DFT results

crystal  symmetry  case  lab value  functional  remark  result
CaSr₄ intermetallic  R3̄m  -  -  r²SCAN  -  V/N 54 A^3/atom
zirconium tantalum carbide ZrTaC  R3m  on the lattice of TiTaC  -  PBEsol  -  average DOS within approximately ±0.2 eV of the Fermi level 0.585 states/eV per atom; average Fermi velocity 4.330 10⁵ m/s
Cs₃BrI₂  I4/mmm  -0.75% biaxial strain in the (001) plane  -  PBEsol  -  perpendicular strain ε_⊥ along the (001) normal 0.158 %
AgGaSeTe  I2₁2₁2₁  -  -  PBEsol+D3  -  calculated E_gap 0.4 eV
SnSi7  P-43m  +1% uniaxial strain along [110]  -  r²SCAN  -  calculated minimum direct band gap 0.360 eV
In2Al5PAs6  Cm  -  -  r²SCAN  -  V/N 24 A^3/atom
potassium lanthanum ruthenium oxide KLaRu₂O₆  P4/mmm  -  -  PBE  -  V/N 12 A^3/atom
bismuth niobium chloride BiNbCl₈  C2/m  -  -  PBE+D3(BJ)  doubtful  electron band mass 0.70 m_e
Au7Zn  P2/m  +0.75% uniaxial strain along [010]  -  PBEsol  -  V/N 17 A^3/atom
indium gallium arsenide In₂GaAs₃  P3m1  +1.5% biaxial strain in the (0001) plane  -  HSE06  -  calculated minimum direct band gap 0.402 eV
orthorhombic SrSnO₃  Pnma  -1% uniaxial strain along [010]  unstrained SrSnO3 (Pnma): volume = 13.07 Å³/atom (diffraction)  rigid-ion Morse (force field)  -  V/N 13 A^3/atom
Sr₂CuSbO₆  Fm3̄m  -  -  PBEsol  -  magnetic moment per atom 0.0 μ_B/atom